{"compound": "AlGaN2", "space_group": "P-4m2", "system": "neutral Ga vacancy, 32-atom cell", "method": "DFT-r2SCAN", "remark": "doubtful: the cell, or its vacuum, may be too small for this result", "net spin magnetic moment per cell [μB]": 1, "maximum site-projected spin moment [μB]": 0.362}
{"compound": "HfSSe", "system": "bismuth on the hafnium site (Bi_Hf) in a sheet, 14.3% Bi-doped", "method": "HSEsol", "remark": "doubtful: the k-mesh, or the interpolation on it, may be too coarse", "electron work function [eV]": 6.64}
{"compound": "KSrCO3F", "space_group": "P-6m2", "measured": "optical gap = 6.36 eV (single crystal, UV transmission cut-off wavelength)", "method": "HSE06@PBE", "calculated E_gap [eV]": 5.94}
{"compound": "PbSi₃Ge₄", "space_group": "P4̄3m", "method": "PET-OMAD-S (machine-learned potential)", "bulk modulus K [GPa]": 66}
{"compound": "TiGa₃", "space_group": "Pm3̄m", "system": "(111) surface plane, 9.1 Å thick film", "method": "PET-OMat-S (machine-learned potential)", "surface energy per unit area [J/m2]": 0.56}
{"compound": "tungsten disulfide (WS₂)", "system": "neutral tungsten antisite on the sulfur site (W_S) in a sheet, 36-atom host supercell", "method": "DFT-PBE", "calculated largest energy gap near the Fermi level [eV]": 0.768, "calculated energy gap between occupied and unoccupied states [eV]": 0.203}
{"compound": "Hf2ZrS6", "space_group": "C2/m", "system": "sheet, 2 layers", "method": "PBE+D3(BJ)", "calculated E_gap [eV]": 1.06}
{"compound": "Sn₃Ge₄Si₅", "space_group": "P3m1", "system": "neutral vacancy on the silicon sublattice (V_Si) (site 4 of 5), 36-atom host supercell", "method": "RPBE", "maximum site-projected spin moment [μB]": 0.000}
{"compound": "ordered W₀.₅Mo₀.₅Si₂", "system": "(010)-oriented film, ~8 Å thick ({001} of the parent tetragonal lattice)", "method": "DFT-PBEsol", "electron work function [eV]": 4.46}
{"compound": "ScInO3", "space_group": "R-3", "system": "(0001) surface, 18.9 Å film", "method": "DFT (LDA)", "surface energy per unit area [J/m2]": 1.43}
{"compound": "YCo₄B", "space_group": "P6/mmm", "system": "hafnium on the yttrium site (Hf_Y) (20-fold site), sublattice concentration 1/6", "method": "DFT-PBEsol", "remark": "doubtful", "net spin magnetic moment per cell [μB]": 17.95}
{"compound": "TiW", "space_group": "Cmmm", "system": "(100) surface plane, 7.8 Å thick film", "method": "r²SCAN+SOC", "density of states N(E) averaged over approximately EF ± 0.2 eV [states/eV per atom]": 1.177}
{"compound": "RuNiGe₂", "space_group": "P4/mmm", "system": "(110) surface plane, 8.6 Å thick film", "method": "DFT-PBE", "density of states N(E) averaged over approximately EF ± 0.2 eV [states/eV per atom]": 0.665}
{"compound": "TiNbGe₂Si₂", "space_group": "C2", "method": "DFT-PBE", "formation energy from the elements [eV/atom]": -0.45}
{"compound": "molybdenum (Mo)", "measured": "longitudinal speed of sound = 6370 m/s, or 6.37 km/s (bcc, 298 K), transverse speed of sound = 3.48 km/s, Debye temperature = 450 K (compiled low-temperature limit)", "method": "EAM (force field)", "longitudinal sound speed in the polycrystalline material [km s⁻¹]": 6.465, "speed of sound (shear waves, polycrystal) [km s⁻¹]": 3.483, "Debye temperature derived from elastic moduli [K]": 463.0}
{"compound": "Sc2InN3", "space_group": "C2/m", "system": "neutral N vacancy (site 2 of 4), 24-atom cell, from the pure elements", "method": "DFT (LDA)", "remark": "doubtful: it includes the strain energy of another functional's geometry", "formation energy [eV]": 2.98}
{"compound": "ordered Ta₀.₅Nb₀.₅C", "space_group": "P6̄m2", "system": "(112̄0) surface plane, 7.5 Å thick film", "method": "DFT-PBE", "remark": "doubtful: it includes the strain energy of another functional's geometry", "surface energy per unit area [J/m2]": 2.57}
{"compound": "TaMoSe₄", "space_group": "Pmmn", "method": "PBE+D3(BJ)", "cell parameter a [angstrom]": 3.352, "cell parameter along the b axis [angstrom]": 12.56, "lattice parameter c [angstrom]": 5.820, "crystal density [g/cm3]": 8.035, "mean NN distance [angstrom]": 2.552, "mean spacing of neighbouring layers [angstrom]": 6.279}
{"compound": "ordered CaW₀.₅Mo₀.₅O₄", "space_group": "C2", "system": "nitrogen on the oxygen site (N_O) (site 1 of 4), 6.25% N-doped", "method": "PBE0@PBE", "remark": "doubtful", "calculated largest energy gap near the Fermi level [eV]": 2.827}
{"compound": "ordered CuSe₀.₅Te₀.₅", "space_group": "Pmm2", "system": "gallium on the copper site (Ga_Cu) (8-fold site), sublattice concentration 1/16", "method": "PBE+D3(BJ)", "density of states N(E) averaged over approximately EF ± 0.4 eV [states/eV per atom]": 0.383}
{"compound": "Ga₂AlSbAs₂", "space_group": "Imm2", "system": "(010) surface plane, 6.3 Å thick film", "method": "DFT-PBE", "mean NN distance [angstrom]": 2.525, "geometric slab thickness excluding atomic radii [angstrom]": 4.618, "minimum interatomic distance [angstrom]": 2.496}
{"compound": "ordered Ge₁.₅Si₁.₅N₄", "space_group": "R3", "system": "antimony on the germanium site (Sb_Ge), sublattice concentration 1/6", "method": "DFT-PBE", "net spin magnetic moment per cell [μB]": 0.925, "maximum site-projected spin moment [μB]": 0.181}
{"compound": "ordered Zr₀.₅Ti₀.₅WN", "space_group": "Amm2", "system": "(010) surface plane, 14.1 Å thick film", "method": "DFT-PBE", "remark": "doubtful: the cells may differ in a second way, such as a distortion that only some of them made, so their differences needn't come from the stated change", "surface energy per unit area [J/m2]": 2.03}
{"compound": "ScAu₂In", "system": "(110)-oriented film, ~7 Å thick, outermost Au replaced by Ag", "method": "DFT-r2SCAN", "remark": "doubtful", "density of states N(E) averaged over approximately EF ± 0.2 eV [states/eV per atom]": 0.626}
{"compound": "rock-salt PbSe", "space_group": "Fm-3m", "method": "SCAN", "maximum phonon frequency at Γ (simulation cell) [cm^-1]": 100.9}
{"compound": "ordered GaSe₀.₇₅S₀.₂₅", "space_group": "R3m", "system": "neutral vacancy on the gallium sublattice (V_Ga) (site 3 of 4), 32-atom host supercell", "method": "PBE+D3(BJ)", "remark": "doubtful: the moment doesn't fit the electron count, so bands are partly filled on this k-mesh", "net spin magnetic moment per cell [μB]": 0.555, "maximum site-projected spin moment [μB]": 0.032}
{"compound": "TaNb₃PN₃", "space_group": "Pm", "method": "DFT-r2SCAN", "average distance d_avg from N to the 6 nearest atoms [angstrom]": 2.290, "average distance d_avg from P to the 6 nearest atoms [angstrom]": 2.396}
{"compound": "Co₄Pd", "space_group": "Immm", "method": "DFT-PBE", "cell volume per atom [Å3/atom]": 11.9}
{"compound": "RuGe", "space_group": "Pm-3m", "method": "PET-OMAD-S (machine-learned potential)", "cell volume per atom [Å3/atom]": 13.5}
{"compound": "orthorhombic Ag2SO4", "space_group": "Fddd", "system": "(001) surface, 15.3 Å film", "method": "DFT (LDA)", "E_vac − E_VBM [eV]": 6.31}
{"compound": "vacancy-ordered double perovskite cesium hexachlorostannate", "system": "neutral vacancy on the chlorine sublattice (V_Cl), 36-atom host supercell", "method": "DFT-PBEsol", "average outward movement of the atoms coordinating the defect site [angstrom]": 0.031, "largest displacement of a host atom [angstrom]": 0.153}
{"compound": "MgZnO2", "space_group": "R-3m", "system": "N substituting for O, 1 in 14", "method": "DFT (LDA)", "remark": "doubtful: it includes the strain energy of another functional's geometry", "substitutional energy [eV]": 5.26}